Computed values

## Mg3ZnO4 in Pmmm, +2.4% biaxial strain in the (001) plane
r²SCANh results
calculated band-gap energy: 4.49 eV

## FeGe2 in I4/mcm, +1.6% biaxial strain in the (110) plane
DFT (r2SCAN) results
net magnetic moment μ: 0.60 μB per atom

## Ir-Cu-Zn compound Ir2CuZn in C2/m
hybrid DFT (HSE06) results
near-Fermi-level density of states (DOS, window half-width ≈ 0.2 eV): 0.560 states/eV per atom
mean Fermi speed: 4.350 10⁵ m/s

## CdCoCu4O6 (cadmium cobalt copper oxide) in Pmm2
DFT (PBEsol) results
remark: not the ground state
near-Fermi-level density of states (DOS, window half-width ≈ 0.4 eV): 0.495 states/eV per atom
electron spin polarization in an energy window around EF: -26.23 %
G_Hill: 28.51 GPa
Young's modulus E in the Hill approximation: 77.13 GPa
maximum local spin moment: 2.356 μ_B
VRH Poisson's ratio: 0.353

## Al5N2Sb2P in Cm
MACE-MPA-0 (machine-learned potential) results
remark: doubtful: it relaxed to a cell whose proportions differ from the given one's by over 8%
V/N: 18.3 Å3/atom

## NaCaCdAs (sodium calcium cadmium arsenide) in F-43m
PET-OMAD-S (machine-learned potential) results
B0: 36 GPa

## Cu4SiP in R-3m
DFT (r2SCAN) results
V/N: 13.6 Å3/atom

## CsBiS2 in R-3m
TASK results
mh* (harmonic average over directions): 1.038 m0

## K2SCl4 in I4/mmm
PBE0 results
calculated Eg^dir: 4.436 eV
G_Hill: 6.58 GPa
Young's modulus E in the Hill approximation: 16.68 GPa
C11: 25.07 GPa
C12: 5.50 GPa
C13: 6.03 GPa

## BaAl2Se4 (barium aluminum selenide) in Ama2
r²SCAN+D4 results
ΔHf: -1.42 eV atom⁻¹

## Au-Cu-Ga compound AuCu5Ga2 in I4/mmm
DFT (PBEsol) results
frequency of the lowest Γ-point optical mode (negative values denote imaginary frequencies): 61.70 cm-1
phonon contribution to the basal-plane electrical resistivity at 300 K: 6.386 uOhm cm
phonon-limited electrical resistivity ρc at 300 K: 8.165 uOhm cm
electron-phonon coupling parameter: 0.371
300 K electron mean free path: 12.07 nm

## KNaMgTe2 (potassium sodium magnesium telluride) in I-4m2
DFT-LDA results
calculated Eg^dir: 1.809 eV

## stannite Cu2ZnGeTe4, +1.5% uniaxial strain along [100]
HISS results
V/N: 27.2 Å3/atom

## Hf-Nb compound HfNb2 in P-62m
WC results
remark: doubtful: it includes the strain energy of another functional's geometry
ΔHf: 0.27 eV atom⁻¹

## Sc-Cu-In compound ScCu2In3 in P6/mmm
MS-B86bl results
V/N: 19.9 Å3/atom

## NaLi2YP2 (sodium lithium yttrium phosphide) in P-3m1
hybrid DFT (HSE06) results
me*: 0.44 m0

## MnGaGe (manganese gallium germanide) in P4/nmm
MS-PBEl results
near-Fermi-level density of states (DOS, window half-width ≈ 0.2 eV): 0.417 states/eV per atom
electron spin polarization in an energy window around EF: 46.85 %
maximum local spin moment: 2.511 μ_B
lab value: ordered moment = 1.66 μB (Cu2Sb type, for Mn, M(I) site)

## Hf-Sc-Ta-Ga compound HfSc3Ta4Ga4 in I4mm, -4.5% uniaxial strain along [100], other dimensions held
DFT (r2SCAN) results
mean nearest-neighbour distance: 2.691 angstrom
shortest Sc–X distance (X in the first shell): 2.713 angstrom
longest Sc bond length in the first coordination shell: 2.859 angstrom

## Cr3Si-type Nb3Sb
DFT (PBEsol) results
VRH Poisson's ratio: 0.292
vL (polycrystal): 5.780 km s⁻¹
polycrystalline shear wave velocity: 3.131 km s⁻¹
Debye temperature from elastic wave velocities: 397.4 K
lab value: Debye temperature = 345 K (by calorimetry)

## ordered MgBe2S1.5Se1.5 in P3m1
r²SCAN+rVV10 results
me*: 0.66 m0

## ZrCoZn in Imma
PBEsol+U results
near-Fermi-level density of states (DOS, window half-width ≈ 0.2 eV): 1.097 states/eV per atom

## half-Heusler HfCoBi
HLE16 results
extraordinary minus ordinary refractive index: 0.000

## TiSnSe4 (titanium tin selenide) in P2221
DFT (PBEsol) results
remark: without LO-TO splitting
highest optical phonon frequency at Γ: 356 cm-1

## InAlAsSb in Pmm2, +2.4% uniaxial strain along [010]
DFT (PBEsol) results
remark: without LO-TO splitting
highest optical phonon frequency at Γ: 323 cm-1

## ordered PtSe1.5Te0.5 in P3m1, at 0.5 GPa
r²SCAN+D3(BJ) results
dilatation ΔV/V: -1.428 %

## orthorhombic WP, +2% uniaxial strain along [100]
MACE-MPA-0 (machine-learned potential) results
V/N: 14.7 Å3/atom
lab value: unstrained WP (Pnma): volume = 14.39 Å³/atom (diffraction)

## Mn-Co-Ni compound MnCoNi4 in Pmm2, at 20 GPa
PBEsol+SOC results
near-Fermi-level density of states (DOS, window half-width ≈ 0.2 eV): 1.487 states/eV per atom
maximum local spin moment: 2.320 μ_B
maximum absolute site-resolved orbital moment m_orb: 0.071 μ_B

## BiSbSeTe2 in P2/m, -0.75% uniaxial strain along [010]
r²SCAN+D3(BJ) results
V/N: 31.9 Å3/atom

## wolframite InTaO4 in P2/c
PET-MAD-S 1.6 (machine-learned potential) results
V/N: 12.0 Å3/atom
lab value: volume = 11.98 Å³/atom (diffraction)

## La2NiSb (lanthanum nickel antimonide) in Amm2
r²SCAN+rVV10 results
near-Fermi-level density of states (DOS, window half-width ≈ 0.2 eV): 0.882 states/eV per atom
mean Fermi speed: 2.247 10⁵ m/s

## Ga3As2Sb in P63mc
DFT (r2SCAN) results
remark: without LO-TO splitting
highest optical phonon frequency at Γ: 263 cm-1

## Zr2Al in P-62m
DFT-LDA results
V/N: 20.0 Å3/atom